Hg6S3Te2Se (P31m) was studied in Stillinger-Weber (force field), where its bulk modulus equals 54 GPa.
Within GGA-PBEsol, PdZn3 (P-6m2) is found to have a bulk modulus of 114 GPa.
Mg7Mn (Fm-3m) was studied in MACE-MPA-0 (machine-learned potential) (remark: not the ground state), where its bulk modulus equals 43 GPa.
TiSiO4 (titanium orthosilicate) (Pmn21) was studied in GGA-PBEsol, where its bulk modulus equals 248 GPa.
Within SevenNet-0 (machine-learned potential), Sn2PbSi5 (P-42m) (on the lattice of Sn2GeSi5) is found to have a bulk modulus of 85 GPa.
Ga2Al2N3As (R3m) was studied in MACE-MPA-0 (machine-learned potential), where its bulk modulus equals 131 GPa.
Within GFN1-xTB (tight binding), ordered AlP0.8As0.2 (R3m) is found to have a bulk modulus of 69 GPa.
Within PET-OMAD-S (machine-learned potential), Ga3PAs2 (P3m1) is found to have a bulk modulus of 68 GPa.
InAl2As3 (P3m1) (on the lattice of GaAl2As3) was studied in PET-MAD-S 1.6 (machine-learned potential), where its bulk modulus equals 87 GPa.
Within r²SCAN, TaCo (Pm-3m) (remark: not the ground state) is found to have a bulk modulus of 220 GPa.
Within GFN1-xTB (tight binding), ordered Sn0.2Si0.8C (P3m1) is found to have a bulk modulus of 199 GPa.
Within GGA-PBEsol, cubic perovskite barium lithium fluoride is found to have a bulk modulus of 80 GPa. Experimentally, it has a bulk modulus of 75.9 GPa (powder, equation of state from high-pressure diffraction).